formula, symmetry, functional, elastic shear modulus [GPa], Young modulus [GPa], measured
orthorhombic dimolybdenum carbide, Pnnm, DFT-r2SCAN, 158, 404, Mo2C (Pbcn): shear modulus = 139 GPa (ultrasonic pulse-echo); Mo2C (phase not stated): Young's modulus = 540 GPa
tetragonal Hf2Al2Ca3SiO12, I-42d, DFT-r2SCAN, 80, 202, -
Ni2CuIn6, I4/mmm, DFT-r2SCAN, 39, 102, -
orthorhombic Sn2GeMo3O12, Pnma, DFT-r2SCAN, 14, 33, -